DFT results

Task: estimate the MACE-MPA-0+D3(BJ) (machine-learned potential) result for Sn2GeSiO8 (space group Cmmm, no. 65) (-2% uniaxial strain along [010]).
Answer: elastic strain energy 5.721 meV per atom and uniaxial stress σ (positive in tension) -9.086 GPa

Q: What does SevenNet-0 (machine-learned potential) give for CoCdF4 (space group Cmmm, no. 65) (+4.5% shear strain between [001] and [100])?
A: The elastic strain energy is 2.525 meV per atom and the τ_shear is 1.256 GPa.

Task: estimate the WC result for TaNbC2 (space group P4/mmm).
Answer: frequency of the lowest Γ-point optical mode (negative values denote imaginary frequencies) 183.3 cm⁻¹

Q: What does PBE+D3(BJ) give for SbInSe2Te (space group R3m, no. 160)?
A: The volume is 27.5 Å³/atom.

Task: estimate the PBE+U result for Pb4Bi2Fe2O13 (space group Imm2, no. 44).
Answer: largest single-site spin moment (m_max) 4.070 μ_B

Q: What does r2SCAN+rVV10 give for ordered CdSe0.5Te0.5 (space group P3m1, no. 156)?
A: The C33 is 77.00 GPa, the C44 is 11.18 GPa, the Poisson's ratio (Voigt–Reuss–Hill average) is 0.371, the longitudinal sound velocity v_l (polycrystalline) is 3.378 km/s, the isotropic aggregate V_S is 1.532 km/s and the θ_D from the mean sound velocity is 162.9 K.

Q: What does PBE+D3(BJ) give for InSn (space group P63/mmc) (-1% biaxial strain in the (11-20) plane)?
A: The frequency of the lowest Γ-point optical mode (negative values denote imaginary frequencies) is 73.14 cm⁻¹.

Q: What does GGA-PBEsol give for In4Sb3Bi (space group Pmm2, no. 25) (+4.5% shear strain between [010] and [001])?
A: The calculated energy gap is 0.00 eV.

Q: What does r2SCAN+D3(BJ) give for TiSi2O6 (space group C2) (-1.5% biaxial strain in the (001) plane)?
A: The volume is 13.4 Å³/atom.

Task: estimate the HSE06@PBE result for SnLiKN2 (space group P-4m2, no. 115).
Answer: calculated minimum direct band gap 1.713 eV

Task: estimate the PBE+D3(BJ) result for CdPbSSe (space group P-6m2, no. 187) (at 3 GPa).
Answer: a-axis length 4.658 angstrom, unit-cell edge length c 12.47 angstrom, density ρ 6.104 g/cm^3, mean nearest-neighbour (NN) spacing 2.637 angstrom, shortest S nearest-neighbour distance 2.580 angstrom and maximum first-shell bond length around sulfur 2.692 angstrom

Q: What does GGA-PBE give for AgCuNiPd (space group Cm, no. 8)?
A: The formation enthalpy is 0.10 eV/atom.

Q: What does GGA-PBE give for MoNb (space group Cmmm, no. 65) (at 16 GPa) (remark: without LO-TO splitting)?
A: The top zone-centre optical mode is 277 cm⁻¹.

Q: What does GGA-PBE give for EuCO3 (europous carbonate) (space group R3m, no. 160) (at 12 GPa)?
A: The net magnetic moment μ is 1.40 Bohr magnetons per atom.

Q: What does PET-OMAD-S (machine-learned potential) give for Pt3Zn3SiSn (space group Amm2, no. 38) (remark: without LO-TO splitting)?
A: The top zone-centre optical mode is 302 cm⁻¹.

Q: What does GGA-PBEsol give for MnP-type CrP (space group Pnma)?
A: The volume is 11.7 Å³/atom.
In experiments on CrP (Pnma), the volume is 12.47 Å³/atom (diffraction).

Q: What does vdW-DF-cx give for Ga2AlBN4 (space group Cm) (at 1.5 GPa)?
A: The m_e* is 0.30 m_e.

Q: What does PBE+U give for CaPbTi2O6 (space group P4/mmm)?
A: The calculated energy gap is 2.27 eV.

Task: estimate the GGA-PBE result for Zn3CdS2Se2 (space group P3m1, no. 156).
Answer: frequency of the lowest Γ-point optical mode (negative values denote imaginary frequencies) 35.51 cm⁻¹

Task: estimate the GGA-PBE result for Ni3Si (trinickel silicide) (space group Pm-3m, no. 221) (remark: without LO-TO splitting).
Answer: top zone-centre optical mode 319 cm⁻¹

Q: What does PET-MAD-S 1.6 (machine-learned potential) give for ordered Sn0.2Si0.8C (space group R3m, no. 160) (-1.5% biaxial strain in the (10-10) plane)?
A: The elastic strain energy is 7.812 meV per atom and the mean in-plane stress (negative in compression) is -7.443 GPa.

Task: estimate the HSEsol result for rock-salt magnesium sulphide (space group Fm-3m, no. 225) (-1.5% uniaxial strain along [001]).
Answer: calculated minimum direct band gap 4.897 eV

Task: estimate the revPBE result for W2NbTaO8 (space group Pm, no. 6).
Answer: DOS within ~0.4 eV of E_F 0.390 states/eV per atom

Q: What does GGA-PBE give for rock-salt lanthanum monoarsenide (space group Fm-3m, no. 225) (-2.4% biaxial strain in the (001) plane)?
A: The density ρ is 6.232 g/cm^3, the mean nearest-neighbour (NN) spacing is 3.022 angstrom, the shortest As nearest-neighbour distance is 3.022 angstrom, the maximum first-shell bond length around arsenic is 3.119 angstrom and the strain along the (001) plane normal is 0.747 %.